First-principles data

- CdHg4Se2Te3 (space group I-4m2): Stillinger-Weber (force field) (remark: without LO-TO splitting) top optical phonon 204 cm-1
- In2AsP (space group Pmn21): DFT-LDA (remark: doubtful: it includes the strain energy of another functional's geometry) energy relative to the Cm order -0.945 meV/atom
- Ba$_2$HgSbBi (space group Cmc2$_1$, #36), -1.5% equibiaxial strain in (001): PBEsol+D3 theoretical band gap 0.0 eV
- CuW$_2$Ta (space group Fm$\bar{3}$m, #225): PET-OMat-S (machine-learned potential) volume 16 Å³/atom
- InS (space group Pnnm), +4.5% shear strain between [010] and [001]: MACE-MPA-0 (machine-learned potential) energy relative to the unstrained cell 2.595 meV/atom, shear stress 0.736 GPa
- Co$_7$Mo (space group P$\bar{6}$m2, #187): HSE06 hybrid DFT density of states within about 0.2 eV of the Fermi level 0.451 states/eV per atom, spin polarisation near the Fermi level -19.22 %, largest spin moment on one atom 2.070 μB
- Zr4S2Se5Te (space group P3m1): r²SCAN+D3(BJ) (remark: doubtful) volume 25 Å³/atom
- Al$_6$AgCoRu$_2$ (space group Amm2, #38), 15 GPa: r2SCAN meta-GGA lattice constant a 4.283 Å, lattice constant b 4.286 Å, lattice constant c 13.86 Å, density 6.928 g/cm³, mean distance to the nearest neighbour 2.487 Å, shortest distance from Ag to its first shell of neighbours 2.514 Å
- Ca$_2$SiTe$_4$ (space group Imma, #74), Imma-type order, 62% pairs of dissimilar atoms: MACE-MPA-0 (machine-learned potential) volume 31 Å³/atom
- CoNi5Cu4 (space group P4/mmm), -1.6% uniaxial strain along [100]: DFT (PBEsol) theoretical band gap 0.0 eV
- CaSr$_4$Te$_5$ (space group R$\bar{3}$m, #166), with the lattice vectors of Ba$_4$CaTe$_5$: DFT (PBEsol) hole mass (harmonic mean over directions) 0.352 m_e
- RuLa$_2$LiO$_6$ (space group P2$_1$/c, #14), -1.2% equibiaxial strain in (001): DFT (PBEsol) largest spin moment on one atom 1.858 μB, median energy of the optical transitions 5.937 eV, energy relative to the unstrained cell 2.204 meV/atom, mean in-plane stress, positive in tension -2.216 GPa; vs experiment: unstrained RuLa2LiO6 (P21/c): ordered moment = 2.2 μB (powder, for Ru, neutron diffraction)